SrZn2N2 (No. 10) | GGA-PBEsol | energy of formation -0.1 eV/atom
YLiSi (No. 189) | rSCAN | calculated band gap 0.0 eV
zinc-blende CdS, at 1 GPa | GGA-PBE (remark: without LO-TO splitting) | top optical phonon 225 cm-1; vs experiment: CdS (F-43m): highest zone-centre phonon 246 cm⁻¹ (film, 4.1 nm, 100 K, in situ resonant Raman)
BaSrZr2O6 (No. 123), biaxial ε∥ = +3%, (001) plane | GGA-PBEsol | mean electron mass 0.51 m_e
MnCo7 (No. 123) | GGA-PBE | density of states within about 0.2 eV of the Fermi level 1.255 states/eV per atom | spin polarisation near the Fermi level -69.69 % | largest spin moment on one atom 3.007 μB
LaPd2Ge2 (No. 139), ε_[001] = -3%, uniaxial | r²SCAN | density of states within about 0.2 eV of the Fermi level 0.470 states/eV per atom | energy relative to the unstrained cell 5.582 meV/atom | uniaxial stress, positive in tension -2.896 GPa
Ruddlesden–Popper Sr3V2O7 (No. 139), ε_[001] = -2%, uniaxial | rSCAN | calculated band gap 0.0 eV
TaTi2VO8 (No. 47) | PET-OMat-S (machine-learned potential) (remark: without LO-TO splitting) | top optical phonon 771 cm-1